Computed values

| crystal | space group | functional | volume [Å³ per atom] | experiment |
|---|---|---|---|---|
| ordered InAs0.6Sb0.4 | Imm2 | r2SCAN | 31 | - |
| Sr2PbO4 | Pbam | PET-MAD-S 1.6+D3(BJ) (machine-learned potential) | 16 | volume 15.47 Å³/atom (diffraction) |